Simulation summary

Calculations on In2AlBN4 (P-6m2) with LAK (remark: doubtful: so small a gap may close between the k-points) yield a calculated band gap of 0.10 eV. With HSE06, we obtain for Cs3In3As2 (cesium indium arsenide) (R-3m) a calculated band gap of 0.00 eV. Measurements on Ga (Cmce) find a band gap of 0 eV (a metal, no gap). Calculations on Ga (R-3m) with HSE12s yield a calculated band gap of 0.00 eV. With PBEsol, we obtain for L12 Ni3Pt (ISPIN = 1) a calculated band gap of 0.00 eV. With HSE06, we obtain for NaAgTe (Cmme) a calculated band gap of 2.55 eV. With HSE06, we obtain for U2TlSe6 (uranium thallium selenide) (Immm) (+2.4% (001) biaxial strain) a calculated band gap of 0.00 eV. With HSE06, we obtain for CaNa2SiSe4 (I-42m) a calculated band gap of 3.15 eV. Calculations on Mg2In3MnS8 (magnesium indium manganese sulfide) (R-3m) with LDA yield a calculated band gap of 0.00 eV. In the lab, unstrained SrIn2O4 (orthorhombic, Pnma) shows a band gap of 3.8 eV (powder, UV-vis diffuse reflectance). Calculations on SrIn2O4 (strontium indium oxide) (Ama2) (-0.75% (001) biaxial strain) with HSEsol yield a calculated band gap of 2.67 eV. Calculations on Y6WS12 (yttrium tungsten sulfide) (R-3) (-2.4% (0001) biaxial strain) with HSE06 yield a calculated band gap of 1.24 eV. Calculations on C2F6Hg2O6S2 (P-1) (at 1.5 GPa) with HSE06+D3(BJ) yield a calculated band gap of 4.96 eV. With HSE06, we obtain for HfTi3CN3 (P4/mmm) (uniaxial [110] strain of +3%) a calculated band gap of 0.00 eV. With HSE12s+SOC, we obtain for BaLuP2O8 (P-3m1) (at 8 GPa) a calculated band gap of 0.00 eV. Calculations on the Eu-Hg compound EuHg (Pm-3m) (CsCl-type starting geometry) with HSE06 yield a calculated band gap of 0.00 eV. Experiment gives UBi2 (P4/nmm) a band gap of 0 eV (a metal, no gap). Calculations on the U-Bi compound UBi2 (Pnma) with AM05 yield a calculated band gap of 0.00 eV. Calculations on the Li-Pd compound LiPd2 (Fd-3m) with PBEsol+DMFT yield a calculated band gap of 0.00 eV. With HSE06+D3, we obtain for C6H6S6 (P21/c) (+2.4% uniaxial strain along [010]) a calculated band gap of 3.57 eV. With CAM-B3LYP, we obtain for the Hf-Ni-Ga-Bi compound Hf2Ni2GaBi (P-4m2) a calculated band gap of 2.42 eV. Calculations on C2H6N10O2 (P-1) (-2% biaxial strain in the (001) plane) with HSE06+D3 yield a calculated band gap of 4.67 eV. With PBE0, we obtain for Ga3InPSb3 (Amm2) (-1.5% (100) biaxial strain) a calculated band gap of 1.29 eV. In the lab, NiWO4 (wolframite, P2/c) shows a band gap of 2.97 eV. With HSEsol, we obtain for NiWO4 (nickel tungsten oxide) (P2/c) (moments aligned in the same direction) a calculated band gap of 3.06 eV. Calculations on C20F18N4 (P-1) with GW (G0W0 from r2SCAN) yield a calculated band gap of 4.18 eV. Calculations on Ta4C3P (R-3m) with LDA yield a calculated band gap of 0.00 eV. With HISS+SOC, we obtain for Tl2CaSe2O8 (R-3m) a calculated band gap of 5.59 eV. With HSE06+D3(BJ), we obtain for C4H8N12S6 (P21/c) a calculated band gap of 1.13 eV. With HSE06, we obtain for PbY6Ge3Si4 (P1) (-4.5% (001) biaxial strain) a calculated band gap of 0.00 eV. With PBEsol+DMFT, we obtain for Nb2CoRu3 (Cmmm) a calculated band gap of 0.00 eV. Calculations on Y2O2Te (I4/mmm) (+2% (110) biaxial strain) with DD-PBE0 yield a calculated band gap of 1.83 eV. With r2SCAN, we obtain for the Ta-W-Co-Ni compound TaWCo3Ni3 (Amm2) a calculated band gap of 0.00 eV. Calculations on GaIn7Se5S3 (P3m1) (pressure: 1.5 GPa) with r2SCANh yield a calculated band gap of 1.28 eV. When unstrained CsBr (CsCl type, Pm-3m) is measured, the band gap is 7.3 eV (mostly low-temperature values). Calculations on CsCl-type CsBr (Pm-3m) (-2.4% biaxial strain in the (110) plane, other dimensions held) with GW (G0W0 from r2SCAN) yield a calculated band gap of 7.10 eV. As measured, NiTe2 (P-3m1) has a band gap of 0 eV (a metal, no gap). With PBEsol, we obtain for NiTe2 (Pa-3) a calculated band gap of 0.00 eV.